According to GGA-PBE, Mo3Sb2 (R-3m) has a DOS within ~0.2 eV of E_F of 0.766 states/eV per atom. According to GGA-PBEsol, Ta2B (I4/mcm) has a DOS within ~0.2 eV of E_F of 0.472 states/eV per atom. According to MS2, Ag1 Al1 Ni2 (Fm-3m, no. 225) has a DOS within ~0.2 eV of E_F of 0.591 states/eV per atom and an average v_F of 5.000 10⁵ m/s. According to AM05, Ge4 Ni1 Pd2 Pt1 (Pm, no. 6) (-0.5% (001) biaxial strain) has a DOS within ~0.2 eV of E_F of 0.325 states/eV per atom. According to RPBE, Ga1 La1 Ni2 Si1 (I4mm, no. 107) has a DOS within ~0.2 eV of E_F of 0.922 states/eV per atom. At the DFT-LDA level, L12 Pt3In (remark: doubtful) shows a DOS within ~0.2 eV of E_F of 0.737 states/eV per atom. According to PBE+D4, Cu1 F4 P1 (Cmmm, no. 65) (external pressure of 12 GPa) has a DOS within ~0.2 eV of E_F of 0.438 states/eV per atom, a spin polarization near the Fermi level of -67.69 % and a maximum atom-resolved spin moment of 0.223 μB. According to GGA-PBEsol, tungsten phosphide (P-6m2, no. 187) (+1.5% (0001) biaxial strain) has a DOS within ~0.2 eV of E_F of 0.415 states/eV per atom, an average v_F of 6.396 10⁵ m/s, a total energy per atom referenced to zero strain of 7.924 meV atom⁻¹ and a mean in-plane normal stress in the tension-positive convention of 5.801 GPa. According to DFT-LDA, Co3 Fe4 Pd1 (Im-3m, no. 229) (+3% [111] uniaxial strain, lateral dimensions fixed) has a DOS within ~0.2 eV of E_F of 1.206 states/eV per atom, a spin polarization near the Fermi level of -75.12 %, a maximum atom-resolved spin moment of 2.660 μB, a total energy per atom referenced to zero strain of 11.69 meV atom⁻¹ and a stress along the uniaxial loading direction (positive for tension) of 10.87 GPa. At the DFT-LDA level, rock-salt titanium mononitride (+1% (001) biaxial strain) shows a DOS within ~0.2 eV of E_F of 0.406 states/eV per atom, an average v_F of 7.241 10⁵ m/s, a total energy per atom referenced to zero strain of 4.077 meV atom⁻¹ and a mean in-plane normal stress in the tension-positive convention of 7.460 GPa. According to revTPSS, niobium trialuminide (I4/mmm, no. 139) has a DOS within ~0.2 eV of E_F of 0.350 states/eV per atom. At the DFT-LDA level, I2 N1 Pb1 Y1 (P-6m2, no. 187) (remark: doubtful) shows a DOS within ~0.2 eV of E_F of 0.232 states/eV per atom. At the GGA-PBE level, NbP (P-6m2) shows a DOS within ~0.2 eV of E_F of 0.256 states/eV per atom. According to AM05, NaCl-type yttrium antimonide has a DOS within ~0.2 eV of E_F of 0.147 states/eV per atom. At the GGA-PBEsol level, Hf1 O6 Pb2 Ru1 (C2/m, no. 12) shows a DOS within ~0.2 eV of E_F of 0.303 states/eV per atom, a spin polarization near the Fermi level of -87.23 % and a maximum atom-resolved spin moment of 1.348 μB. At the rev-vdW-DF2 level, Cd4 S2 Se1 Te1 (Pmm2, no. 25) shows a DOS within ~0.2 eV of E_F of 0.164 states/eV per atom. According to GGA-PBE, Hf1 Si6 Ta2 (C222, no. 21) (+2.4% (010) biaxial strain) has a DOS within ~0.2 eV of E_F of 0.231 states/eV per atom, a total energy per atom referenced to zero strain of 22.24 meV atom⁻¹ and a mean in-plane normal stress in the tension-positive convention of 9.401 GPa. According to DFT-LDA, Ge1 Si3 Ti2 Zr2 (Pm, no. 6) ((100) biaxial strain, ε_∥ = +2.4%, ε_⊥ = 0) has a DOS within ~0.2 eV of E_F of 0.360 states/eV per atom, a total energy per atom referenced to zero strain of 19.46 meV atom⁻¹ and a mean in-plane normal stress in the tension-positive convention of 7.733 GPa. At the RPBE level, Co2 Ni1 Pt1 (P4/mmm, no. 123) shows a DOS within ~0.2 eV of E_F of 1.102 states/eV per atom, an average v_F of 3.132 10⁵ m/s, a spin polarization near the Fermi level of -70.06 %, a G_H of 97.62 GPa, a VRH Young's modulus of 251.2 GPa and an elastic stiffness coefficient c11 of 272.4 GPa. At the r²SCAN level, Ag1 Cu5 Sn2 (Pmm2, no. 25) (+0.8% (001) biaxial strain) shows a DOS within ~0.2 eV of E_F of 0.234 states/eV per atom and a mean in-plane normal stress in the tension-positive convention of 1.260 GPa. At the RPBE level, GaSb (Fm-3m) shows a DOS within ~0.2 eV of E_F of 0.619 states/eV per atom, an average v_F of 10.93 10⁵ m/s and a ΔE relative to Pm-3m of -99.77 meV atom⁻¹. According to rev-vdW-DF2, NbSeTe (P63mc) has a DOS within ~0.2 eV of E_F of 1.018 states/eV per atom, a G_H of 20.40 GPa, a VRH Young's modulus of 52.43 GPa, an elastic stiffness coefficient c11 of 118.1 GPa, an elastic stiffness coefficient c12 of 38.68 GPa and an elastic stiffness coefficient c13 of 8.17 GPa. At the AM05 level, ruthenarsenite (ruthenium arsenide) shows a DOS within ~0.2 eV of E_F of 0.729 states/eV per atom. At the r²SCAN level, GePbCSn (P3m1) (+3% biaxial strain in the (0001) plane) shows a DOS within ~0.2 eV of E_F of 0.182 states/eV per atom. According to GGA-PBEsol, Cr3Te (Fm-3m) (remark: doubtful) has a DOS within ~0.2 eV of E_F of 1.154 states/eV per atom, an average v_F of 2.442 10⁵ m/s, a spin polarization near the Fermi level of 53.35 % and a maximum atom-resolved spin moment of 1.692 μB. According to LAK, Ag1 Cu1 Ti1 W1 (P4mm, no. 99) has a DOS within ~0.2 eV of E_F of 0.926 states/eV per atom and an average v_F of 2.811 10⁵ m/s. At the GGA-PBEsol level, Pd1 Pt1 Sn2 (Pmn2_1, no. 31) (+1.5% [010]/[100] shear strain) shows a DOS within ~0.2 eV of E_F of 0.249 states/eV per atom, a total energy per atom referenced to zero strain of 1.093 meV atom⁻¹ and a shear stress τ of 1.210 GPa. At the GGA-PBE level, Co1 Cu1 In1 Sb1 (Pmn2_1, no. 31) (+1.2% (001) biaxial strain) shows a DOS within ~0.2 eV of E_F of 0.641 states/eV per atom, a total energy per atom referenced to zero strain of 2.455 meV atom⁻¹ and a mean in-plane normal stress in the tension-positive convention of 1.771 GPa. At the r²SCAN level, As1 P1 Pb1 Si1 (R3m, no. 160) shows a DOS within ~0.2 eV of E_F of 0.294 states/eV per atom and an average v_F of 10.23 10⁵ m/s. According to DFT-LDA, tin carbide (P3m1, no. 156) has a DOS within ~0.2 eV of E_F of 0.233 states/eV per atom. According to r²SCAN, L10 FeNi (P4/mmm, no. 123) (-2% (001) biaxial strain) has a DOS within ~0.2 eV of E_F of 0.528 states/eV per atom, an average v_F of 5.719 10⁵ m/s, a spin polarization near the Fermi level of -48.58 % and a maximum atom-resolved spin moment of 2.803 μB. Measurements on unstrained FeNi (alloy, Fm-3m) find an ordered moment of 2.6 μB (for Fe, neutron diffuse scattering). At the vdW-DF2 level, Au1 Hg1 Sn8 (C222, no. 21) (+1.6% [100] uniaxial strain, lateral dimensions fixed) (remark: doubtful) shows a DOS within ~0.2 eV of E_F of 0.516 states/eV per atom.